Formula & Symmetry & System & Theory & Remark & Result & measured \\
\hline
rock-salt indium monoantimonide & - & - & PBEsol & - & density of states within about 0.2 eV of the Fermi level 0.621 states/eV per atom; mean Fermi velocity 9.965 10⁵ m/s; shear modulus (Hill average) 16.20 GPa; Young's modulus (Hill average) 44.37 GPa; elastic constant C11 121.8 GPa; elastic constant C12 24.43 GPa & InSb (zincblende, F-43m): shear modulus 24.2 GPa (isotropic polycrystal average), Young's modulus 61.9 GPa (isotropic polycrystal average) \\
carbon (C) & - & isolated sheet, +1% in-plane uniaxial strain perpendicular to the shortest lattice vector & LCBOP (force field) & - & energy relative to the unstrained cell 2.519 meV/atom; uniaxial stress, positive in tension 3.057 N/m & - \\
SnMoSe$_{4}$ & - & isolated sheet, +2.4% in-plane uniaxial strain perpendicular to the shortest lattice vector & PBE & - & density of states within about 0.2 eV of the Fermi level 0.338 states/eV per atom; uniaxial stress, positive in tension 1.186 N/m & - \\
Al4P3As & Cm & -2.4% uniaxial strain along [010] & r2SCAN & - & volume 20.8 Å³ per atom & - \\
ScGdO$_{3}$ & P3m1, No. 156 & - & MACE-MPA-0 (machine-learned potential) & - & elastic constant C11 222.0 GPa; elastic constant C12 142.7 GPa; elastic constant C13 92.62 GPa; elastic constant C33 161.9 GPa; elastic constant C44 70.05 GPa & - \\
In6P3AsSb2 & Pm & - & PBE & doubtful: it includes the strain energy of another functional's geometry & formation energy -0.17 eV per atom & - \\
PbIn$_{2}$O$_{4}$ & Ama2, No. 40 & shear strain of +1.5% between the [001] and [010] directions & r2SCAN & - & energy relative to the unstrained cell 0.150 meV/atom; shear stress 0.162 GPa & - \\
Ba$_{3}$La$_{2}$Bi$_{3}$ & P-4m2, No. 115 & - & MACE-MPA-0 (machine-learned potential) & without LO-TO splitting & highest zone-center phonon 98 cm⁻¹ & - \\
NiCu & C2/m & -1.2% uniaxial strain along [010] & LDA & - & lattice constant a 8.122 Å; lattice constant b 2.424 Å; lattice constant c 4.284 Å; density 9.760 g/cm³; mean distance to the nearest neighbour 2.417 Å; shortest distance from Ni to its first shell of neighbours 2.411 Å & - \\
La3AlO6 & Pm & - & r2SCAN & - & density 6.105 g/cm³; mean distance to the nearest neighbour 2.110 Å; lattice constant a 6.227 Å; lattice constant b 3.860 Å; lattice constant c 6.227 Å; β of the conventional cell 101.2 ° & - \\
alpha-PbO2-type magnesium difluoride & - & - & PBE & - & calculated smallest direct gap 7.036 eV & MgF2 (P42/mnm): band gap 12.2 eV \\
Sr$_{2}$NbTiO$_{6}$ & P4/mmm, No. 123 & +3% (110) biaxial strain & PBEsol & - & strain normal to the (110) plane -2.175 % & - \\
SnSi$_{5}$C$_{6}$ & P3m1, No. 156 & - & LAK & - & hole mass (harmonic mean over directions) 0.631 m_e & - \\
GaAlPAs & Pmm2 & -0.5% biaxial strain in the (001) plane & MACE-MPA-0 (machine-learned potential) & - & energy relative to the unstrained cell 0.374 meV/atom; mean in-plane stress, positive in tension -0.544 GPa & - \\
TiTaC$_{2}$ & P4/mmm, No. 123 & +1% [100] uniaxial strain & r2SCAN & - & volume 10.8 Å³ per atom & - \\
Nb$_{2}$CoFeS$_{2}$ & Pm, No. 6 & - & PET-OMat-S (machine-learned potential) & - & volume 15.1 Å³ per atom & - \\
In$_{2}$TlAlSbAs$_{3}$ & Cm, No. 8 & - & PBEsol & - & calculated band gap 0.00 eV & - \\
Al2PAs & P3m1 & +1% uniaxial strain along [0001] & RPBE & - & volume 22.7 Å³ per atom & - \\
TiMo & Cmmm, No. 65 & [001] axis strained by +3%, remaining dimensions unchanged & EAM (force field) & doubtful: it relaxed to a cell whose proportions differ from the given one's by over 8%; without LO-TO splitting & highest zone-center phonon 263 cm⁻¹ & - \\
Na$_{2}$HCl & R-3m, No. 166 & -1.6% (0001) biaxial strain & PBEsol & - & strain normal to the (0001) plane 0.929 % & - \\
InGaAl2S6 & R3 & - & MACE-MPA-0+D3(BJ) (machine-learned potential) & - & bulk modulus 96 GPa & - \\
titanium monosilicide (TiSi) & Cmmm, No. 65 & +0.5% (010) biaxial strain & optB86b-vdW & - & volume 14.5 Å³ per atom & - \\
Be$_{2}$BiBr & P3m1, No. 156 & - & r2SCAN+D4 & - & volume 25.1 Å³ per atom & - \\
Sc5Al2Sb7 & C2/m & - & SevenNet-l3i5 (machine-learned potential) & - & bulk modulus 54 GPa & - \\
LaYAl$_{2}$O$_{6}$ & R32, No. 155 & +2.4% [11-20] uniaxial strain & vdW-DF-cx & doubtful: the cells may differ in a second way, such as a distortion that only some of them made, so their differences needn't come from the stated change & electron effective mass 1.08 electron masses & - \\
AgLiTa$_{2}$S$_{6}$ & Cmmm, No. 65 & pressurized to 6 GPa & LDA & - & calculated band gap 0.00 eV & - \\
lanthanum aluminium oxide (LaAlO$_{3}$) & I4/mcm, No. 140 & - & PBEsol & - & lowest optical phonon at the zone centre (negative if imaginary) -27.62 cm⁻¹; mean electronic relative permittivity 4.762; long-wavelength refractive index (mean over directions) 2.182; birefringence (extraordinary less ordinary index) 0.033 & LaAlO3 (perovskite, R-3c): electronic permittivity 4.51 (single crystal, FTIR reflectivity with factorized TO-LO fit); LaAlO3 (phase not stated): refractive index 4.98 (at 299792 nm, at 1 THz) \\
ordered In$_{1.5}$Ga$_{0.5}$S$_{3}$ & R3, No. 146 & +3% (0001) biaxial strain & GW (G₀W₀@PBE) & - & calculated smallest direct gap 0.799 eV & - \\
HfSnSe$_{4}$ & Cmmm, No. 65 & - & PET-OMat-S (machine-learned potential) & - & formation energy -0.66 eV per atom & - \\
aluminium nitride (AlN) & F-43m, No. 216 & pressurized to 3 GPa & HSE06 & - & calculated band gap 4.58 eV & AlN (zinc blende, F-43m) at ambient pressure: band gap 5.34 eV (indirect) \\
SnSi$_{5}$ & Amm2, No. 38 & - & PET-MAD-S 1.6 (machine-learned potential) & - & lowest optical phonon at the zone centre (negative if imaginary) 61.93 cm⁻¹ & - \\
rock-salt HfC & Fm-3m & - & PW91+SOC & - & calculated band gap 0.00 eV & - \\